DFT results

Crystal	Symmetry	System	Method	Remark	Result	measured
Sr2HfMnO6	P4/mmm, no. 123	lattice parameters set to Sr2HfTiO6 values	WC	-	largest atomic spin magnetic moment 2.688 μ_B	-
VFe5O8	C2/m, no. 12	-	DFT (r2SCAN)	-	largest atomic spin magnetic moment 4.000 μ_B	-
Li5Cr2Ni5O12	C2	-	PBE+U	-	largest atomic spin magnetic moment 2.240 μ_B	-
Ba2TiRuO6	P4/mmm, no. 123	-1% biaxial strain parallel to (001)	DFT-PBE	doubtful	largest atomic spin magnetic moment 0.280 μ_B	-
Sr3EuSi8	R32	-	DFT (r2SCAN)	-	largest atomic spin magnetic moment 6.853 μ_B	-
EuCd2Sb2	P-3m1	at 6 GPa	DFT-PBE	-	largest atomic spin magnetic moment 6.802 μ_B	-
PbMnCl6	Pmma, no. 51	-	rVV10	-	largest atomic spin magnetic moment 3.589 μ_B	-
RbMnO2	P1, no. 1	-	PBE+U	-	largest atomic spin magnetic moment 3.830 μ_B	-
Eu3Rh4Si16	I4/mmm, no. 139	-	PBE+U	-	largest atomic spin magnetic moment 6.710 μ_B	-
Mg4MnO5	R-3m	-0.8% uniaxial strain along [0001]	PBE+U	-	largest atomic spin magnetic moment 4.526 μ_B	-
Gd2Ru2Al	Cmce, no. 64	-	PBE+U	-	largest atomic spin magnetic moment 6.940 μ_B	-
Ni3TeO6	R3	spins ferromagnetic	mBJ	-	largest atomic spin magnetic moment 1.807 μ_B	Ni3TeO6 (R3): ordered moment = 1.93 μB (for Ni, taken as equal on the three Ni sites, at 1.5 K, by neutron diffraction, on a powder)
Ba2MnAs2O8	C2/m	-	PBE+U	-	largest atomic spin magnetic moment 4.610 μ_B	-
CaFeF5	P21/c, no. 14	-	PBE+U	-	largest atomic spin magnetic moment 4.430 μ_B	-
Li4NbCu3O8	C2/m, no. 12	+4.5% biaxial strain parallel to (001)	HSEsol	-	largest atomic spin magnetic moment 1.000 μ_B	-
VSSe	-	sheet, on the lattice of TiSSe	RPBE	-	largest atomic spin magnetic moment 1.113 μ_B	-
CsCoCrF7	Cmcm	-	PBE+U	-	largest atomic spin magnetic moment 2.780 μ_B	-
EuGaO3	C2/m, no. 12	-	DFT (r2SCAN)	-	largest atomic spin magnetic moment 5.954 μ_B	-
hetaerolite (ZnMn2O4)	-	uniaxial strain ∥ [001]: -2.4%	DFT-PBEsol	not the ground state	largest atomic spin magnetic moment 3.614 μ_B; E_strained − E_unstrained 2.324 meV per atom; uniaxial stress (+ tensile, − compressive) -2.639 GPa	-
VCl2	C2/m	-	r2SCAN+rVV10	-	largest atomic spin magnetic moment 2.568 μ_B	-
SbInNi2O6	R3, no. 146	+3% biaxial strain parallel to (0001)	DFT-PBE	-	largest atomic spin magnetic moment 1.455 μ_B	SbInNi2O6 (R3): ordered moment = 1.89 μB (for Ni, at 1.7 K, by neutron diffraction, on a powder)
Li3Fe3PtO8	R-3m, no. 166	-	rSCAN	not the ground state	largest atomic spin magnetic moment 4.082 μ_B	-
Mn4CP2	P-62m, no. 189	-	DFT-PBE	-	largest atomic spin magnetic moment 2.060 μ_B	-
BaMnO3	P63mc	spins alternating (10-10) planes	DFT-PBEsol	-	largest atomic spin magnetic moment 2.680 μ_B; total energy relative to the ferromagnetically initialized calculation -5.14 meV per Mn atom	BaMnO3 (hexagonal, P63/mmc): ordered moment = 3 μB (for Mn, 1.8 K)
MnNiCl2Br2	C2/m	-	LDA (VWN)+U	-	largest atomic spin magnetic moment 4.594 μ_B	-
ScBi2FeO6	R3	+4.5% shear strain between [11-20] and [0001]	r2SCAN+rVV10	not the ground state	largest atomic spin magnetic moment 3.847 μ_B	-
Sn2VMn3O8	C2/m, no. 12	-	PBE+U	-	largest atomic spin magnetic moment 4.610 μ_B	-
EuTiO3	I4/mcm	-	PBE+U	-	largest atomic spin magnetic moment 6.670 μ_B	-
Ba2AsVO6	Amm2	-	DFT (r2SCAN)	doubtful: the k-mesh, or the interpolation on it, may be too coarse	largest atomic spin magnetic moment 0.487 μ_B	-
Cs2MnS2	Ibam	-1% uniaxial strain along [001]	DFT-PBE	-	largest atomic spin magnetic moment 4.077 μ_B; E_strained − E_unstrained 0.449 meV per atom; uniaxial stress (+ tensile, − compressive) -0.382 GPa	-
α-MnTe	P63/mmc	-2% biaxial strain in the (0001) plane	SCAN	-	largest atomic spin magnetic moment 4.130 μ_B	MnTe (P63/mmc): ordered moment = 4.62 μB (for Mn, at 2 K, by neutron diffraction, on a single crystal)
Li2Fe3AsO8	R-3m	-	DFT (r2SCAN)	-	largest atomic spin magnetic moment 4.120 μ_B	-